Calculated properties

PBE+D3(BJ) run on ordered Cd0.5Zn0.5O [P3m1], -1% biaxial strain in the (0001) plane finished: E(ε) − E(0) = 1.483 meV/atom, average in-plane normal stress (+ tensile, − compressive) = -1.348 GPa
PBEsol run on NbVNi6 [C2/m], -1% uniaxial strain along [001] finished: DOS near EF (about ±0.2 eV) = 0.531 states/eV per atom, E(ε) − E(0) = 0.607 meV/atom, tension-positive uniaxial stress = -1.642 GPa
PBE run on Ta2Nb4C3 [P-3m1], +1.5% uniaxial strain along [1-100] finished: unit-cell edge length a = 3.162 Å, cell length c = 14.90 Å, ρ_calc = 10.00 g/cm^3, average nearest-neighbour interatomic distance = 2.194 Å, distance from tantalum to the closest atom in its first coordination shell = 2.192 Å, maximum distance from Ta to its first-shell neighbors = 2.211 Å
PBE+D3(BJ) run on As2Se3 [C2/m], -2% biaxial strain in the (100) plane finished: maximum distance from Se to its first-shell neighbors = 2.940 Å, out-of-plane strain ε⊥ for the (100) orientation = 1.400 %
PBE+D3(BJ) run on 2H-WSe2 [P63/mmc], -0.5% biaxial strain in the (0001) plane finished: atomic volume = 19.7 Å³ per atom; vs expt.: unstrained WSe2 (P63/mmc): volume = 20.26 Å³/atom (diffraction)
LDA run on Ba3SrNb2O9 [P-3m1], +3% biaxial strain in the (0001) plane finished: atomic volume = 15.3 Å³ per atom; vs expt.: unstrained Ba3SrNb2O9 (P63/mmc): volume = 16.33 Å³/atom (diffraction)
PBE run on CdMnO2 [R-3m], -2.4% biaxial strain in the (0001) plane finished: out-of-plane strain ε⊥ for the (0001) orientation = 2.502 %
LDA run on Fe3CoPtNi [P3m1], -1.5% biaxial strain in the (0001) plane finished: max. atomic spin moment ms = 2.335 Bohr magnetons, E(ε) − E(0) = 6.990 meV/atom